Computed values

monoclinic Ca₄HfPtO₈ [P2/m, no. 10], biaxial ε∥ = -4.5%, (010) plane | DFT-r2SCAN | first-shell Hf bond distance (max.) 2.120 angstrom | strain perpendicular to the (010) plane 2.653 %
trigonal Co₂Cu₃In₅ [P3m1, no. 156] | DFT-r2SCAN | electron spin polarization in an energy window around EF -29.62 % | highest spin magnetic moment among all atomic sites 1.495 μB
monoclinic C₂₂H₁₈N₂O₂S₄ [P2₁/c, no. 14] | DSH | theoretical energy band gap 3.2 eV
tetragonal PbGa₂ [I4/mmm, no. 139] | DFT-HSE06 | density of states within about 0.2 eV of the Fermi energy 0.419 states/eV per atom
orthorhombic AgSnTlS₃ [Cmcm, no. 63], biaxial ε∥ = -1.6%, (001) plane | DFT-r2SCAN | 50th-percentile optical transition energy 3.590 eV | E(ε) − E(0) 2.312 meV/atom | mean biaxial stress (tension positive) -0.936 GPa
monoclinic CuWS₄ [P2/c, no. 13], at 6 GPa | DFT-PBEsol | density of states within about 0.4 eV of the Fermi energy 0.482 states/eV per atom
hexagonal InGaS₃ [P6₁, no. 169], at 1.5 GPa | DFT-r2SCAN | theoretical minimum direct band gap 2.713 eV; vs measured: InGaS3 (P61) at ambient pressure: band gap = 2.73 eV (imaging spectroscopic ellipsometry)
monoclinic Li₂NiBr₅ [Cm, no. 8], biaxial ε∥ = -0.8%, (010) plane | PET-OMat-S (machine-learned potential) | E(ε) − E(0) 0.183 meV/atom | mean biaxial stress (tension positive) -0.139 GPa
hexagonal GdPdGe [P6̄2m, no. 189] | HISS | density of states within about 0.2 eV of the Fermi energy 0.229 states/eV per atom | electron spin polarization in an energy window around EF 3.81 % | highest spin magnetic moment among all atomic sites 7.108 μB
rhombohedral In₇PAs₄Sb₂ [R3m, no. 160], biaxial ε∥ = +3%, (101̄0) plane | PET-OMat-S (machine-learned potential) | cell volume per atom 32 Å3/atom
monoclinic Pb₄ZnTe₅ [C2/m, no. 12] | GFN1-xTB (tight binding) (remark: without LO-TO splitting) | ω_max(Γ) 154 1/cm
triclinic C₁₄H₁₂N₂O₄ [P1̄, no. 2], at 3 GPa | r2SCAN+D3(BJ) (remark: without LO-TO splitting) | ω_max(Γ) 3264 1/cm
orthorhombic TaWMo₄RuIr [Pmm2, no. 25] | DFT (LDA) | theoretical energy band gap 0.0 eV
rhombohedral PdRu₆ [R3̄m, no. 166] | DFT-HSE06 | cell volume per atom 13 Å3/atom
tetragonal Ni₂AuZn [I4/mmm, no. 139], biaxial ε∥ = -2.25%, (001) plane | DFT-r2SCAN | theoretical energy band gap 0.0 eV
tetragonal Sr₃Ge₂O₇ [I4/mmm, no. 139], [110] axis strained uniaxially by +1.5% | DFT-HSE06 | theoretical energy band gap 3.2 eV